Calculated properties

crystal  symmetry  functional  cell volume per atom [A^3/atom]  measured
Zr(HPO4)F2  C2/m, #12  r2SCAN+rVV10  13.4  -
CuZnNiO3  Cm, #8  r2SCAN+U  9.6  -
NaSbF6  Fm-3m, #225  DFT-r2SCAN  18.0  volume 17.13 Å³/atom (diffraction)
Mn3Pd  Pm-3n  DFT-r2SCAN  14.8  -
FeBSe3  R-3  r2SCAN+rVV10  18.2  -
MgW9O24  R3, #146  r2SCAN+U  18.8  -
TiV2Pd9  P-3m1, #164  DFT-r2SCAN  14.7  -
Fr4SnTe4  P-43n  r2SCAN+rVV10  52.5  -
B2 AuZn  -  DFT-r2SCAN  15.6  volume 15.48 Å³/atom (diffraction)
MgSb5  P3m1  r2SCAN+rVV10  29.7  -
Nb3C3Sb  P4/mmm  DFT-r2SCAN  14.6  -
La3Mn2PN4  P4/mmm  DFT-r2SCAN  15.8  -
Mo11P  P-3m1, #164  DFT-r2SCAN  15.2  -
Sc2GaO4  P21/c, #14  DFT-r2SCAN  12.9  -
GdAlO2  P21/c, #14  DFT-r2SCAN  12.7  -
Mn4Co3Ni  P4/mmm, #123  DFT-r2SCAN  12.2  -